Simulation summary

LiPd2In (Fm-3m), on the lattice of ZrPd2In / HSE06 hybrid DFT / calculated band gap: 0.00 eV
BaC2CoO6 (R-3m, rhombohedral) / r2SCAN meta-GGA / volume: 12.2 Å³ per atom
SrH2 (P63/mmc) / SCAN / volume: 13.8 Å³ per atom; vs expt.: SrH2 (Pnma): volume 14.93 Å³/atom (293 K, diffraction)
Al3Co4Ni2 (P-3m1, trigonal) / DFT (PBEsol) / transverse speed of sound in a polycrystal: 2.636 km/s / elastic Debye temperature: 395.3 K
Mg2ZrSnO6 (R3) / DFT (PBEsol) (remark: without LO-TO splitting) / highest zone-center phonon: 705 cm⁻¹
Mn2O3 (R-3, rhombohedral), biaxially strained by -2% in the (0001) plane / DFT (PBEsol) / lowest optical phonon at the zone centre (negative if imaginary): -54.63 cm⁻¹
CrRhPtPd (P4mm), +3% biaxial strain in the (100) plane / DFT (PBEsol) / volume: 14.3 Å³ per atom
BFe6Ge2 (P-62m, hexagonal) / PBEsol+DMFT / largest lasting moment of a d shell in the paramagnet: 1.609 μB / largest instantaneous moment of a d shell: 2.192 μB / mass enhancement of the quasiparticles: 3.735
Ag2CoO2Se2Sr2 (I4/mmm, tetragonal) / DFT (PBEsol) / volume: 17.4 Å³ per atom
AgNiSn6 (R-3, rhombohedral) / DFT (PBEsol) / formation energy: -0.04 eV per atom
BiS2 (C2/m, monoclinic), P = 4 GPa / DFT (PBEsol) / volume: 21.4 Å³ per atom
Fe2OY (Imma, orthorhombic), uniaxial strain ε = -1% along [010] / DFT (PBEsol) / density of states within about 0.2 eV of the Fermi level: 0.535 states/eV per atom / spin polarisation near the Fermi level: -44.12 % / largest spin moment on one atom: 0.965 μB / uniaxial stress, positive in tension: -4.174 GPa